Calculated properties

PtRhCo8 [P4/m], superlattice with a 1 + 1 repeat by MACE-MPA-0 (machine-learned potential) -> volume 11.9 Å³/atom
In2BrCl [P4/mmm], 1 + 1 superlattice by GGA-PBEsol -> volume 32.7 Å³/atom
Th2CuAgAsPO2 [Pmm2], superlattice with a 1 + 1 repeat by GGA-PBEsol -> volume 16.5 Å³/atom
In2H2SeS [P-1], superlattice with a 2 + 2 repeat by HSE06+D3 -> volume 23.9 Å³/atom
VRh [Cmmm] by GGA-PBEsol -> volume 13.2 Å³/atom; vs expt.: VRh (P4/mmm): volume = 13.58 Å³/atom (diffraction)
rock-salt ZrN [Fm-3m] by PET-MAD-S 1.6 (machine-learned potential) -> volume 12.2 Å³/atom; vs expt.: volume = 11.99 Å³/atom (diffraction)
Au4CuIn [Cmmm] by r²SCAN -> volume 17.3 Å³/atom
NbSiAs [P4/nmm] by r²SCAN -> volume 16.2 Å³/atom; vs expt.: volume = 16.04 Å³/atom (diffraction)